First-principles data

formula & space group & case & experiment & method & remark & result \\
\hline
Rh1 Si2 Ti2 & P4/mbm, no. 127 & - & - & OFR2 & - & mean density of states in a window of roughly ±0.2 eV centred on EF 0.528 states/eV per atom \\
Cu1 Rh2 W1 & I4/mmm, no. 139 & - & - & DFT (r2SCAN) & without LO-TO splitting & top zone-centre optical mode 236 1/cm \\
ordered Mg0.25Zn0.25Hg0.5S & Cm, no. 8 & - & - & DFT (r2SCAN) & without LO-TO splitting & top zone-centre optical mode 342 1/cm \\
gamma′-Co4N & - & -3% biaxial strain parallel to (111) & Co4N (Pm-3m): ordered moment = 1.75 μB (film, for Co, 17 K, polarised neutron reflectivity at 0.5 T) & r²SCAN+rVV10 & - & mean density of states in a window of roughly ±0.2 eV centred on EF 0.763 states/eV per atom; spin polarization near EF -73.21 %; largest local magnetic moment (spin contribution) 2.100 μB; strain energy 16.82 meV atom⁻¹; avg. in-plane stress (+ = tension) -11.05 GPa \\